First-principles data

Pb4HfTi3O12 in R3m; HSE; calculated density: 8.58 g cm⁻³; energy above the convex hull of competing phases: 31 meV atom⁻¹
CuGeO3 in P2/m; r²SCAN+U+rVV10; bulk modulus: 41 GPa; vs expt.: CuGeO3 (orthorhombic, Pmma): bulk modulus 39.5 GPa (hydrostatic pressure medium, high-pressure X-ray diffraction)
Cu6Ge5O14(CO4) in P1; r²SCANh; max. atomic moment: 0.72 μ_B; spontaneous magnetization: 0.00 T; ferromagnetic stabilization energy relative to the lowest competing magnetic order: -22 meV per magnetic atom
monoclinic TcMo5Ge6Si6 in P2/c; r²SCAN; atomic volume: 14 A^3/atom
tetragonal Ta2Se in P4/nmm; r²SCAN; area fraction of the dominant facet family in the Wulff shape: 90 %; flatness of the Wulff construction: 18.17; particle elongation (Gibbs–Wulff construction): 1
Hf3W2NiCu3 in I4mm; r²SCAN, from the Fermi surface; average plasma frequency: 3.88 eV
PdSe in P63/mmc, (10-10) surface; r²SCAN; surface energy σ: 0.5 J m⁻²
Na3Li(C2O4)2 in P-1; r²SCAN+rVV10; calculated bandgap energy: 3.5 eV
tetragonal Zn8P2SeS3Br2 in P-4; derived from HSE06, and from the study of doping limits (r²SCAN, against HSE06's band edges); Fermi energy range ΔE_F between the two doping limits: 0.52 eV
orthorhombic OsIrSbTeSeS in Pca21; r²SCAN+rVV10; bulk modulus: 157 GPa
Ba3Cu2O6 in I4/mmm; r²SCAN; atomic volume: 15 A^3/atom
tetragonal Cd3Mg4Se2S5 in I-4m2; HSE; calculated minimum direct band gap: 2.36 eV; calculated band gap in the presence of spin-orbit coupling: 2.25 eV
orthorhombic Cd7WAs16 in I222; r²SCAN+rVV10; net magnetization: 0.0 μ_B/atom
α-Zn2BaAs2 in Pnma; r²SCAN+rVV10; atomic volume: 23 A^3/atom; vs expt.: volume 23.19 Å³/atom (diffraction)
Rb2LiFeF6 in Fm-3m; r²SCAN+U; net magnetization: 0.0 μ_B/atom
tetragonal Li8Te3S in I4/mmm; HSE; calculated bandgap energy: 3.2 eV